DFT results

CsCl-type MgLi was studied in PET-OMAD-S (machine-learned potential) (remark: without LO-TO splitting), where its top zone-centre optical mode equals 322 cm^-1.
MoTaCAs (P3m1) was studied in AM05, where its electronic density of states near the Fermi level (within about 0.2 eV) equals 0.378 states/eV per atom and its average Fermi velocity equals 3.218 10⁵ m/s.
Within GGA-PBEsol, nickel monohydride (Fm-3m) is found to have a heat of formation of -0.13 eV per atom. Experiment gives it a formation enthalpy of -4.4 kJ/mol.
elemental silver was studied in GGA-PBEsol, where its average Fermi velocity equals 14.14 10⁵ m/s, its Hill-averaged shear modulus GH equals 35.65 GPa, its E_VRH equals 97.27 GPa, its c11 equals 144.6 GPa, its c12 equals 106.7 GPa and its c44 equals 54.34 GPa. In experiments on it, the shear modulus is 30.3 GPa (fcc), the Young's modulus is 75.8 GPa (fcc), the C11 is 120 GPa (fcc, single crystal, 298 K), the C12 is 93 GPa (single crystal, 300 K) and the C44 is 46.1 GPa.
Within LDA, ordered Cd0.5Zn0.5S (P-4m2) is found to have a volume per atom of 21.4 Å³ per atom.
MoNb (Pm-3m) was studied in optB88-vdW, where its electronic density of states near the Fermi level (within about 0.2 eV) equals 0.598 states/eV per atom, its average Fermi velocity equals 8.366 10⁵ m/s, its Hill-averaged shear modulus GH equals 80.70 GPa, its E_VRH equals 215.7 GPa, its direction-averaged ωp equals 8.324 eV and its directionally averaged resistivity–mean free path product equals 6.309 10⁻¹⁶ Ω m².
Within GGA-PBEsol, TaW7 (Pm-3) (remark: without LO-TO splitting) is found to have a top zone-centre optical mode of 243 cm^-1.
magnesia was studied in GGA-PBEsol, where its low-frequency dielectric constant equals 10.0. In experiments on it, the static permittivity is 9.8 (bulk).
Within LDA, body-centered cubic elemental rubidium ((001) in-plane biaxial strain of +1.6%, no out-of-plane cell relaxation) is found to have an electronic density of states near the Fermi level (within about 0.2 eV) of 0.894 states/eV per atom, an average Fermi velocity of 7.084 10⁵ m/s, a strain energy Es of 0.638 meV per atom and an average in-plane stress (tensile positive) of 0.100 GPa.
Within r²SCAN, AlBaGe (P-6m2) is found to have an electronic density of states near the Fermi level (within about 0.2 eV) of 0.479 states/eV per atom, an average Fermi velocity of 4.863 10⁵ m/s, a Hill-averaged shear modulus GH of 37.66 GPa, an E_VRH of 89.44 GPa, a c11 of 111.0 GPa and a c12 of 27.47 GPa.
Within PET-OMAD-S (machine-learned potential), Ni3S2 (R32) (remark: without LO-TO splitting) is found to have a top zone-centre optical mode of 362 cm^-1. In the lab, Ni3S2 (R32) shows a highest zone-centre phonon of 351 cm⁻¹ (Raman).
Within GGA-PBEsol, hcp Sc (P63/mmc) is found to have an electronic density of states near the Fermi level (within about 0.2 eV) of 1.909 states/eV per atom, an average Fermi velocity of 2.481 10⁵ m/s, a Hill-averaged shear modulus GH of 34.39 GPa, an E_VRH of 86.01 GPa, a c11 of 106.8 GPa and a c12 of 39.02 GPa. Experimentally, it has a shear modulus of 29.1 GPa (CRC handbook value), a Young's modulus of 75.2 GPa (α, hcp, 300 K), a C11 of 99.3 GPa (295 K, measured values compiled by Hearmon) and a C12 of 45.7 GPa (α, hexagonal close-packed, single crystal, 293 K, adiabatic).
potassium cesium antimonide (Fm-3m) (at a pressure of 3 GPa) was studied in GGA-PBEsol, where its min. optical phonon freq. at Γ (imag. as negative) equals 68.04 cm^-1, its orientation-averaged phonon thermal conductivity at room temperature equals 0.980 W/m·K and its mean phonon thermal conductivity κph at room temperature, excluding phonon-isotope scattering equals 0.985 W/m·K.
Within GGA-PBE, MoWC (P3m1) (in the unit cell of HfMoC) is found to have an electronic density of states near the Fermi level (within about 0.2 eV) of 0.603 states/eV per atom and an average Fermi velocity of 5.511 10⁵ m/s.
Within mBJ, ScGaN2 (P-4m2) (on the lattice of ScAlN2) is found to have a theoretical Eg (direct) of 4.265 eV.
sodium hexafluoroantimonate(V) (Fm-3m) (+1.5% axial strain in the [111] direction) was studied in GGA-PBEsol (remark: without LO-TO splitting), where its top zone-centre optical mode equals 627 cm^-1.
Within PBE+D3, B3 zinc(II) oxide ((001) in-plane biaxial strain of -1.2%) (remark: without LO-TO splitting) is found to have a top zone-centre optical mode of 424 cm^-1. As measured, unstrained ZnO (P63mc) has a highest zone-centre phonon of 551.7 cm⁻¹ (single crystal, 10 K, inelastic neutron scattering).
HfZr2C (P6_3/mmc) was studied in GGA-PBEsol, where its c33 equals 212.6 GPa, its c44 equals 59.93 GPa, its Poisson's ratio (Hill) equals 0.252, its longitudinal wave velocity of the polycrystalline aggregate equals 5.189 km s⁻¹, its shear sound speed (polycrystalline) equals 2.987 km s⁻¹ and its Debye temperature from elastic constants equals 377.6 K.
Within GGA-PBEsol, LuRbS2 (R-3m) is found to have a volume per atom of 25.3 Å³ per atom. Measurements on it find a volume of 26.25 Å³/atom (293 K, diffraction).
palladium (at a pressure of 8 GPa) was studied in GGA-PBEsol, where its volume per atom equals 14.0 Å³ per atom. Measurements on Pd (Fm-3m) at ambient pressure find a volume of 14.75 Å³/atom (diffraction).
Within r²SCAN, NbSiC2 (R3m) is found to have an a-axis lattice constant of 3.202 Å, a lattice constant c of 16.63 Å, a crystallographic density Dx of 4.893 g cm⁻³ and a mean NN distance of 1.960 Å.
HfAlCN (P3m1) was studied in GGA-PBEsol (remark: doubtful: the cell is unstable against strain in DFT), where its c11 equals 434.9 GPa, its c12 equals 117.1 GPa, its c13 equals 11.05 GPa, its c33 equals 592.8 GPa and its c44 equals -89.12 GPa.
Ru2GeHf (P4/mmm) was studied in GGA-PBE, where its c33 equals 361.8 GPa, its c44 equals 40.60 GPa, its Poisson's ratio (Hill) equals 0.346, its longitudinal wave velocity of the polycrystalline aggregate equals 4.929 km s⁻¹, its shear sound speed (polycrystalline) equals 2.392 km s⁻¹ and its Debye temperature from elastic constants equals 320.2 K.
Within GGA-PBEsol, hexagonal NiSe (P63/mmc) is found to have a ρλ perpendicular to the c-axis of 10.45 10⁻¹⁶ Ω m² and a ρλ figure of merit for c-axis transport of 5.761 10⁻¹⁶ Ω m².